Calculations on spinel zinc ferrite (Fd-3m) with r²SCAN yield a lattice parameter along the a axis of 8.428 Å. When it is measured, a = 8.44 Å (spinel, 298 K, furnace reacted at 800 C, slightly off stoichiometry, about 5% unreacted oxides, powder X-ray diffraction).

With vdW-DF2, we obtain for body-centered cubic silver orthophosphate a lattice parameter along the a axis of 6.229 Å. Experiment gives it a = 6.013 Å.

Calculations on neighborite (sodium magnesium fluoride) with revPBE yield a lattice parameter along the a axis of 5.654 Å, a b of 7.903 Å and a unit cell dimension c of 5.523 Å. Measurements on it find a = 5.481, b = 7.633, c = 5.329 Å (4 K, diffraction, on the paper's own axes).

With BEEF-vdW, we obtain for willemite (zinc silicate) a lattice parameter along the a axis of 14.155 Å and a unit cell dimension c of 9.443 Å. Experiment gives it a = 13.94, c = 9.3 Å (willemite, 298 K).

Calculations on fluorite-type strontium chloride with revPBE yield a lattice parameter along the a axis of 7.147 Å. In the lab, it shows a = 7 Å (cubic).

With r2SCANh, we obtain for KV4O10 (Cmcm) a lattice parameter along the a axis of 3.631 Å, a b of 11.458 Å and a unit cell dimension c of 18.954 Å. Experimentally, KV4O10 (Cmcm) has a = 3.678, b = 11.612, c = 18.633 Å (diffraction, on the paper's own axes).

Calculations on orthorhombic CePt (Cmcm) with vdW-DF3-opt2 yield a lattice parameter along the a axis of 3.827 Å, a b of 11.029 Å and a unit cell dimension c of 4.383 Å. Experimentally, CePt (Cmcm) has a = 3.884, b = 10.845, c = 4.516 Å (diffraction, on the paper's own axes).

With r2SCAN-L, we obtain for NaBa2Cu3S5 (C2/m) a lattice parameter along the a axis of 16.521 Å, a b of 5.535 Å, a unit cell dimension c of 10.360 Å and a β of 98.46 °.

Calculations on rock-salt RbI (Fm-3m) with optB88-vdW yield a lattice parameter along the a axis of 7.312 Å. In the lab, it shows a = 7.33 Å (rock salt, 298 K).

Calculations on trigonal Sr₅Nb₄O₁₅ (P-3c1) with DFT-LDA yield a lattice parameter along the a axis of 5.593 Å and a unit cell dimension c of 22.525 Å. Measurements on Sr5Nb4O15 (P-3c1) find a = 5.666, c = 22.968 Å (293 K, diffraction).

With revTPSS, we obtain for CrB-type scandium monosilicide a lattice parameter along the a axis of 3.961 Å, a b of 9.853 Å and a unit cell dimension c of 3.647 Å. Measurements on ScSi (Cmcm) find a = 3.988, b = 9.882, c = 3.659 Å (powder, experimental cell quoted from ICSD 42946, on the paper's own axes).

With r2SCAN+U, we obtain for rhodochrosite (MnCO3) (R-3c) a lattice parameter along the a axis of 4.788 Å and a unit cell dimension c of 15.629 Å. Experimentally, it has a = 4.777, c = 15.664 Å (rhodochrosite).

With revTPSS, we obtain for cubic hafnium(IV) nitride (I-43d) a lattice parameter along the a axis of 6.679 Å. In the lab, it shows a = 6.701 Å (Th3P4 type).

With optB86b-vdW, we obtain for 413 MAX phase AlTi₄N₃ a lattice parameter along the a axis of 2.977 Å and a unit cell dimension c of 23.363 Å. In experiments on it, a = 2.99, c = 23.38 Å (hexagonal, 298 K).

With revPBE+D3, we obtain for monoclinic Rb₂Zn₃(SeO₃)₄ (P2₁/c) a lattice parameter along the a axis of 14.228 Å, a b of 7.184 Å, a unit cell dimension c of 14.584 Å and a β of 93.72 °.

Calculations on cubic zinc telluride with vdW-DF-cx yield a lattice parameter along the a axis of 6.096 Å. Measurements on it find a = 6.102 Å (sphalerite, 298 K).

With PBE+D3, we obtain for monoclinic Pb₃Bi(PO₄)₃ (Cc) a lattice parameter along the a axis of 10.448 Å, a b of 14.744 Å, a unit cell dimension c of 9.040 Å and a β of 125.22 °.

Calculations on tetragonal Cs₂Hg₆S₇ (P4₂nm) with revPBE+D3 yield a lattice parameter along the a axis of 14.055 Å and a unit cell dimension c of 4.174 Å. Experiment gives it a = 13.958, c = 4.159 Å (tetragonal).

With r²SCAN, we obtain for NaAl11O17 (P63/mmc) a lattice parameter along the a axis of 5.595 Å and a unit cell dimension c of 22.583 Å. Experiment gives it a = 5.615, c = 22.584 Å (β-Al2O3 type).

Calculations on zinc-blende CdTe (F-43m) with optB88-vdW yield a lattice parameter along the a axis of 6.586 Å. As measured, it has a = 6.483 Å (300 K).

With optB86b-vdW, we obtain for C14 GdRu₂ a lattice parameter along the a axis of 5.234 Å and a unit cell dimension c of 8.939 Å. Experiment gives it a = 5.271, c = 8.904 Å (MgZn2 type).

With vdW-DF2, we obtain for Sr-åkermanite (strontium magnesium disilicate) a lattice parameter along the a axis of 8.148 Å and a unit cell dimension c of 5.276 Å. Measurements on it find a = 8.01, c = 5.164 Å (powder X-ray diffraction).

Calculations on orthorhombic cesium tetrachloromercurate (Pnma) with revPBE+D3 yield a lattice parameter along the a axis of 10.103 Å, a b of 7.668 Å and a unit cell dimension c of 13.545 Å. In experiments on it, a = 9.814, b = 7.602, c = 13.42 Å (295 K, diffraction, on the paper's own axes).

With vdW-DF2, we obtain for scacchite (manganese chloride) (R-3m) a lattice parameter along the a axis of 3.783 Å and a unit cell dimension c of 17.763 Å. In experiments on MnCl2 (R-3m), a = 3.686 Å (CdCl2 type).